crystal, space group, case, method, remark, computed direct band gap [eV], measured
ordered CdS0.2Se0.4Te0.4 (010), "Cm, monoclinic", film 4.4 angstroms in thickness, PBEsol+D3, -, 2.229, -
RbLi2InCl6, R-3, "(11-20) surface, 6.4 Å film", DFT-HSE06, -, 4.770, -
RbNbCl6, "R-3, rhombohedral", -, MS0, -, 2.817, -
IrAsTe (010), "P21/c, monoclinic", film 12.3 angstroms in thickness, SCAN+rVV10, doubtful: the gap is so narrow that the bands may be crossed or inverted, 0.199, -
InBN2 (110), "I-42d, tetragonal", film 7.9 angstroms in thickness, HSEsol, -, 2.079, -
Al2MoO6 (001), "P42/mnm, tetragonal", film 12.9 angstroms in thickness, DFT-r2SCAN, -, 1.544, -
ordered Mg0.5Cd0.25Zn0.25O (100), "I-42m, tetragonal", film 7.1 angstroms in thickness, DFT-r2SCAN, -, 0.240, -
Bi3AsS3 (010), "P21/m, monoclinic", film 10.3 angstroms in thickness, DFT-HSE06, -, 0.530, -
ordered Ga0.8Al0.2As (010), "Cm, monoclinic", film 4.0 angstroms in thickness, HSE06@PBE, -, 2.479, "Ga0.8Al0.2As (alloy, F-43m): band gap = 1.76 eV (film, low temperature, -400 mV bias, photocurrent onset)"
ordered AgCl0.5Br0.5 (100), "Fmm2, orthorhombic", film 5.6 angstroms in thickness, N12-SX, -, 3.006, -
Pb3S2Se (010), "P21/m, monoclinic", film 4.2 angstroms in thickness, TASK, -, 2.824, -
LuTlS2, "R-3m, rhombohedral", -, HSEsol, -, 3.039, -
In3GaPAs3, P3m1, -, DFT-HSE06, -, 0.523, -
YCuP, I41md, "(110) surface, 5.5 Å film", DFT (LDA), doubtful: the gap is so narrow that the bands may be crossed or inverted, 0.296, -
ordered Cd0.5Hg0.5Se (010), "Cm, monoclinic", film 8.7 angstroms in thickness, HISS, -, 1.952, -
Ba2SrS3 (10-10), "P-3m1, trigonal", film 11.4 angstroms in thickness, HSEsol, -, 2.260, -
SrCaGe, P-62m, -, DFT-HSE06, -, 0.267, -
AgZn2AlSe4, I-42m, "(100) surface, 8.6 Å film", DFT-r2SCAN, -, 1.804, -
M-yttrium tantalate (110), "C2/c, monoclinic", film 4.7 angstroms in thickness, HSEsol, -, 5.858, "bulk YTaO4 (C2/c): optical gap = 5.0 eV (single crystal, absorption edge from Tauc plots of polarized transmittance)"
In3Ga2As3Sb2, Imm2, "(010) surface, 4.3 Å film", r2SCAN+D3(BJ), -, 0.618, -
HfPt3Se8, C2/m, -, HSE12s+SOC, -, 0.996, -
SrZnSi (11-20), "P63/mmc, hexagonal", film 6.4 angstroms in thickness, DFT-HSE06, doubtful, 0.216, -
HfSn2SiO8, Immm, "(010) surface, 9.8 Å film", DFT-PBEsol, -, 1.019, -
zincblende indium phosphide, -, -, GW (G0W0@PBEsol), -, 1.118, band gap = 1.3 eV (sphalerite)